First-principles data

Formula; Space group; System; experiment; Functional; Calculated band-gap energy [eV]
reidite (zirconium silicate); -; (001) surface, slab thickness = 10.5 Å; bulk ZrSiO4 (phase not stated): band gap = 6.5 eV (approximate); DFT (LDA); 4.1
ferroelectric lithium niobate; R3c; (11-20) surface, slab thickness = 7.8 Å; bulk LiNbO3 (R3c): optical gap = 3.9 eV (single crystal); DFT-PBE; 3.1
orthorhombic molybdenum tetraboride; Immm; (110) surface, slab thickness = 5.1 Å; -; DFT (LDA); 0.0
ScCuS2; P3m1; (11-20) surface, 3.8 Å film; bulk ScCuS2 (P3m1): band gap = 2.05 eV (powder, diffuse reflection spectroscopy); hybrid DFT (HSE06); 2.8
hexagonal EuAu5; P6/mmm; -; band gap = 0 eV (metallic, no gap); DFT (r2SCAN); 0.0
gallium arsenide; -; (110) surface, slab thickness = 4.1 Å; bulk GaAs (cubic, F-43m): band gap = 1.4 eV (298 K); HSE06@PBE; 2.2
tetragonal SrCaSbI; P4/mmm; (110) surface, slab thickness = 16.5 Å; -; PBE+D3(BJ); 0.2
alpha-magnesium chloride; -; -; band gap = 9.2 eV; HSE06@PBE; 6.9
ReMo3Sb2S4; Pm; -; -; DFT-PBE; 0.0
WMoO6; Pmc21; -; -; DFT-PBE; 1.4
monoclinic KSb2; C2/m; (010) surface, slab thickness = 8.4 Å; -; DFT (r2SCAN); 0.5
rock-salt ScN; Fm-3m; -; band gap = 0.9 eV; DFT-PBE; 0.0
indium antimonide; -; (110) thin film, roughly 9 angstroms thick; -; PBE+D2; 0.7
aluminum nitride; -; (0001) thin film, roughly 15 angstroms thick; -; r2SCAN+D3(BJ); 3.8
orthorhombic antimony selenide; Pnma; -; band gap = 1.2 eV (orthorhombic); HSE06@PBE; 1.2
monoclinic In2AlN2P; Cm; -; -; hybrid DFT (HSE06); 0.5
monoclinic SiGeP2Br2; C2; -; -; HSE06@PBE; 1.4
tetragonal NiCu; P4/nmm; (110) surface, slab thickness = 3.5 Å; -; DFT-PBEsol; 0.0
cubic cadmium; Fm-3m; (111) surface, slab thickness = 7.6 Å; bulk Cd (P63/mmc): band gap = 0 eV (a metal, no gap); DFT-PBE; 0.0
monoclinic SnSi5GeC5; Cm; -; -; DFT-PBE; 0.0
monoclinic SnGe3Se2Te2; Cm; -; -; HSE06@PBE; 0.6
TaMoSeS3; -; isolated sheet; -; DFT (r2SCAN); 0.0
orthorhombic Ga2NP; Pmn21; (100) surface, slab thickness = 3.5 Å; -; DFT-PBE; 2.8
nickel selenide; -; (11-20) thin film, thickness ~10 Å, Te replacing the outermost Se atoms; -; hybrid DFT (HSE06); 0.0
rhombohedral InGaS2; R3m; isolated sheet, 1-layer-thick film; -; HSE06@PBE; 2.8
tetragonal Pb3STe2; I4/mmm; (100) surface, slab thickness = 6.7 Å; -; DFT-PBEsol; 0.0
MnCo2Si; -; (110) thin film, thickness ~8 Å, Ni replacing the outermost Co atoms; -; DFT-PBEsol; 0.0
layered lithium niobite; -; -; -; HSE06@PBE; 2.4
tetragonal Sr2HfSnO6; I4/m; (100) surface, slab thickness = 8.5 Å; -; DFT-PBEsol; 2.5
rhombohedral InGaAl2P4; R3m; -; -; HSE06+D3(BJ); 1.9
orthorhombic Ge2SSe; Pmc21; isolated sheet, 3 ML; bulk Ge2SSe (alloy, Pnma): band gap = 1.28 eV (optical absorption); DFT-PBEsol; 0.9
hexagonal Mn2SbBi; P-6m2; (11-20) surface, slab thickness = 8.4 Å; -; DFT-PBE; 0.0